DFT results

When LuNi2Al3 (space group P6/mmm) is calculated with DFT (PBE), the V/N is 15.5 A^3/atom.
When Co2MnNi8 (space group No. 12) is calculated with DFT (PBEsol), the V/N is 10.5 A^3/atom.
We ran r2SCAN meta-GGA on WO3 (space group Pbcn) (at 4 GPa) and found that its V/N is 12.7 A^3/atom. In experiments on WO3 (P21/c) at ambient pressure, the volume is 13.24 Å³/atom (diffraction).
We ran vdW-DF2 on CdGa4SSb4 (space group No. 160) (uniaxially strained by +0.8% along [11-20]) and found that its V/N is 32.2 A^3/atom.
We ran DFT (PBEsol) on Co4Si4Zr3 (space group No. 71) (-1.6% biaxial strain parallel to (001)) and found that its V/N is 13.5 A^3/atom.
We ran HSE06+D3 on C5H4As2O3Se2 (space group No. 2) (pressurized to 2 GPa) and found that its V/N is 13.9 A^3/atom.
When CSe2 (space group Pbcn) (at 2 GPa) is calculated with vdW-DF3-opt1, the V/N is 23.6 A^3/atom.
When AlMg2Ni2 (space group No. 71) is calculated with BEEF-vdW, the V/N is 15.7 A^3/atom.
When CuN4Sr8 (space group No. 166) is calculated with r2SCAN meta-GGA, the V/N is 28.3 A^3/atom.
When Co2CuTa3 (space group No. 123) is calculated with r2SCAN meta-GGA, the V/N is 14.1 A^3/atom.
When HfPt2S2Se4 (space group P3m1) (-1.6% biaxial strain in the (0001) plane) is calculated with HSE06+D3, the V/N is 21.7 A^3/atom.
We ran HSE06 hybrid DFT on HgPbZnCdS4 (space group Cm) and found that its V/N is 25.7 A^3/atom.
When CoNiPt (space group No. 156) is calculated with DFT-LDA, the V/N is 12.0 A^3/atom.
When double perovskite cesium sodium indium chloride is calculated with HSE06 hybrid DFT, the V/N is 30.3 A^3/atom.
We ran DFT (PBEsol) on As6MoNb3 (space group No. 8) (pressurized to 12 GPa) and found that its V/N is 16.6 A^3/atom.
When ordered Hg0.5Zn0.5Se (space group No. 8) (Pm chemical order, 50% hetero-pairs) is calculated with r2SCAN meta-GGA, the V/N is 26.0 A^3/atom.
We ran WC on B2Ba2MgO6 (space group No. 166) and found that its V/N is 12.3 A^3/atom. Experiment gives it a volume of 12.38 Å³/atom (diffraction).
When ordered Mg0.25Zn0.75Te (space group No. 215) is calculated with HSE06 hybrid DFT, the V/N is 30.2 A^3/atom.
We ran r2SCAN+D3(BJ) on C26H12Br4GaS14 (space group P21/m) (-0.8% biaxial strain in the (001) plane) and found that its V/N is 15.7 A^3/atom. In the lab, unstrained C26H12Br4GaS14 (P21/m) shows a volume of 16.26 Å³/atom (298 K, diffraction).
We ran PET-OMat-S (machine-learned potential) on In6N2P3Sb (space group No. 6) (+0.5% biaxial strain parallel to (010)) and found that its V/N is 24.0 A^3/atom.
When GeTe2 (space group I-42d) is calculated with WC, the V/N is 31.6 A^3/atom.
We ran PBEsol+U on infinite-layer LaNiO2 and found that its V/N is 12.7 A^3/atom.
When C5Si3TaV (space group No. 8) is calculated with r2SCAN meta-GGA, the V/N is 11.3 A^3/atom.
We ran r2SCAN meta-GGA on La4PdPt3Si4 (space group No. 5) and found that its V/N is 22.3 A^3/atom.